Crystal, Space group, System, Method, Remark, Result, lab value
RaNiO(O2), "Cmc21, No. 36", non-spin-polarized, r2SCAN+U, -, density 6.90 g/cm³, -
RbAl3SiSb2, "Ama2, No. 40", -, HSE06 hybrid DFT, -, calculated least direct gap 0.56 eV; calculated band gap with spin-orbit coupling 0.26 eV; density 3.52 g/cm³; energy above competing phases 74 meV/atom, -
HgPt2Se2S2, "P2/m, No. 10", -, r2SCAN+rVV10, -, formation energy -0.36 eV/atom, -
WC-type vanadium mononitride, -, -, r2SCAN meta-GGA, -, volume 8.5 Å³/atom, VN (Fm-3m): volume 8.77 Å³/atom (diffraction)
L10 ZrHg, P4/mmm, -, DFT (PBEsol), -, magnetic moment 0.00 μB/atom, -
Ga2As2H2ICl, "P3m1, No. 156", -, r2SCAN with independent particles and HSE06's gap, -, spread of the onset of absorption between polarisations 2.21 eV; electronic permittivity by independent particles 5.86; limiting solar efficiency of a film 500 nm thick 24.8 %; absorption coefficient at 589 nm 1.35 per μm, -
CsCuZnTe2, I-4m2, -, r2SCAN meta-GGA, -, density 5.71 g/cm³; cohesive energy 2.79 eV/atom, -
La3Si6N11, P4bm, temperature: 300, "self-consistent phonons (a learned potential corrected by r2SCAN, on DFT's structure as the potential relaxed it when warm)", -, "lowest static frequency in the superlattice at 300 K by SCPH in a potential corrected to r2SCAN 67 cm⁻¹; static frequency of the softest mode that doubles the cell at 300 K by SCPH in a potential corrected to r2SCAN 67 cm⁻¹; static frequency of the lowest optical mode at Γ at 300 K by SCPH in a potential corrected to r2SCAN 75 cm⁻¹; static frequency of the lowest optical mode at Γ, if it's polar, at 300 K by SCPH in a potential corrected to r2SCAN 75 cm⁻¹; anharmonicity σ, with zero-point motion, at 300 K by SCPH in a potential corrected to r2SCAN 0.18; volume at 300 K by SCPH in a potential corrected to r2SCAN 12.70 Å³ per atom", "volume 12.59 Å³/atom (293 K, diffraction)"
SbCl2F, "Pnma, No. 62", -, HSE06+D3, with a line 90% as strong at 75 cm⁻¹, frequency of the strongest infrared line in HSE06 269 cm⁻¹, -
PtTl2, "Fm-3m, No. 225", -, "HSE06, intrinsic part, bands filled at 300 K", -, spin Hall conductivity in HSE06 616 ħ/e S/cm; spin Hall conductivity in HSE06 with the spin along its own flow 0 ħ/e S/cm, -
CuC2H6SeCl, P21/c, -, HSE06+D3, -, calculated band gap 4.22 eV, -
FeBe2Al4, "Cmmm, No. 65", -, r2SCAN meta-GGA, -, formation energy -0.09 eV/atom, -
alpha-Y2TiO5, -, -, HSE06 hybrid DFT, -, calculated least direct gap 5.33 eV; calculated band gap with spin-orbit coupling 5.20 eV, -
ScTiB4, "P6/mmm, No. 191", spin-orbit: if heavy, r2SCAN meta-GGA, -, "resistivity at 300 K of a square wire 8 nm wide in r2SCAN, with any correction for spin-orbit coupling 17.9 μΩ cm", -
Mg2HgZnSb4, "P21, No. 4", "temperature: 600, bands: hse06, carriers: electrons, doping: 19", "AMSET without the carriers' screening of phonons (r2SCAN's bands fitted to HSE06's, with spin-orbit coupling)", -, mobility of electrons at 600 K by AMSET 102 cm²/(V s); mobility of electrons at 600 K by AMSET along the second-best axis 91 cm²/(V s); share of polar phonons in the pure crystal's scattering of electrons at 600 K 95 %; rate at which polar phonons scatter electrons in the pure crystal at 600 K 52.8 per ps; mobility with 10¹⁹ electrons per cm³ at 600 K by AMSET 93 cm²/(V s); conductivity with 10¹⁹ electrons per cm³ at 600 K by AMSET 150 S/cm, -
PdSeS, "P212121, No. 19", "temperature: 300, bands: hse06, carriers: electrons, doping: 19", strained cells' stresses (r2SCAN+rVV10), -, "longitudinal modulus, as AMSET was given it 81 GPa", -